1. rhombohedral intermetallic Ca2PdAl3 [R-3m]: r2SCAN volume 20.1 Å³ per atom
2. CoCuTi2 [Imm2]: PBEsol (remark: without LO-TO splitting) highest zone-center phonon frequency 295 cm⁻¹
3. KCaBr3 [Cmcm], -2.25% biaxial strain in the (001) plane: rSCAN calculated band gap 5.05 eV
4. monoclinic Ag2SiSe3 [P21/c]: r2SCAN lowest optical phonon at the zone centre (negative if imaginary) 27.29 cm⁻¹
5. rhombohedral ordered Mg0.5Zn0.5O [R3m], uniaxial [11-20] strain of -1.5%: r2SCAN mean lattice thermal conductivity at 300 K 44.68 W/(m K), lattice thermal conductivity across the c axis at 300 K 50.23 W/(m K), lattice thermal conductivity along the c axis at 300 K 33.59 W/(m K), mean lattice thermal conductivity at 300 K with a single isotope of each element 48.83 W/(m K)
6. orthorhombic intermetallic SrCuZn2In [Imm2], cell parameters taken from SrAgZn2In: AM05 density of states within about 0.2 eV of the Fermi level 0.546 states/eV per atom
7. VNi2Ga [Fm-3m]: PBEsol elastic constant C44 118.6 GPa, Poisson's ratio (Hill average) 0.406
8. orthorhombic CsHO [Cmc21]: HSE06 volume 19.4 Å³ per atom
9. Rh5Ag [P4/mmm], at 4 GPa: SG4 volume 13.8 Å³ per atom
10. tetragonal NiCaGeSi2 [I4mm]: r2SCAN formation energy -0.47 eV per atom
11. cubic CdO (cadmium monoxide) [Fm-3m]: vdW-DF-cx calculated band gap 0.00 eV [experimental value: band gap 0.8 eV]
12. Mn2Co3Tl [Cmmm]: rev-vdW-DF2 density of states within about 0.2 eV of the Fermi level 1.009 states/eV per atom, spin polarisation near the Fermi level 7.22 %, largest spin moment on one atom 3.074 μB
13. triclinic SnTlAgCl5F [P1]: r2SCAN+rVV10 (remark: without LO-TO splitting) highest zone-center phonon frequency 487 cm⁻¹
14. BaPt2In [R-3m]: MS1 density of states within about 0.2 eV of the Fermi level 0.388 states/eV per atom, mean Fermi velocity 5.655 10⁵ m/s
15. trigonal ordered ZrS0.5Se0.5Te [P3m1], under uniaxial strain of +1% in the [11-20] direction, other dimensions fixed: HSE06+D3(BJ) density of states within about 0.2 eV of the Fermi level 0.099 states/eV per atom, energy relative to the unstrained cell 0.724 meV/atom, uniaxial stress, positive in tension 0.922 GPa
16. monoclinic intermetallic Y2ScRh3Ni6 [C2/m]: PBEsol bulk modulus 158 GPa
17. monoclinic B3PAsSb [Cm]: PET-OMAD-S (machine-learned potential) (remark: without LO-TO splitting) highest zone-center phonon frequency 757 cm⁻¹
18. tetragonal potassium tantalum arsenide (KTaAs2) [I-42d], +0.8% (001) biaxial strain: evGW@r2SCAN calculated smallest direct gap 1.365 eV
19. orthorhombic zirconium vanadium boride (Zr2VB4) [Immm], -2.4% (001) biaxial strain: r2SCAN calculated band gap 0.00 eV
20. YZrPd2 [Amm2]: HSE06 calculated band gap 0.00 eV
21. BAl6P6As [R3m]: HSE06 volume 19.6 Å³ per atom
22. monoclinic Zn3BeSe2STe [Cm]: r2SCAN formation energy -0.78 eV per atom
23. orthorhombic AlGa5P4Sb2 [Pmm2]: LDA calculated smallest direct gap 0.294 eV
24. rhombohedral intermetallic LaNi2Ga [R-3m]: PBEsol resistivity at 300 K 22.2 μΩ cm
25. tetragonal Ag2BeSiS4 [I-4]: DD-PBE0 calculated band gap 3.48 eV
26. rhombohedral intermetallic TiTa4 [R-3m]: HISS lowest optical phonon at the zone centre (negative if imaginary) 67.50 cm⁻¹
27. CrB-type YGe [Cmcm]: LDA volume 21.6 Å³ per atom
28. rhombohedral ordered Cd0.8Mg0.2S0.8Se0.2 [R3m]: r2SCAN0+SOC calculated smallest direct gap 2.679 eV
29. tetragonal intermetallic LaYAuZn [P4mm]: MACE-MPA-0 (machine-learned potential) lowest optical phonon at the zone centre (negative if imaginary) 57.07 cm⁻¹
30. Cu2CdHfSe2Te2 [Fmm2], -0.5% biaxial strain in the (001) plane: GLLB-SC calculated smallest direct gap 1.685 eV
31. cubic intermetallic TaRuPt4 [F-43m], cell parameters taken from TaRuNi4: PBEsol lowest optical phonon at the zone centre (negative if imaginary) -121.1 cm⁻¹
32. tetragonal lanthanum manganese zinc nitride (La6MnZnN2) [I4/mmm]: LDA net magnetic moment 0.31 μB per atom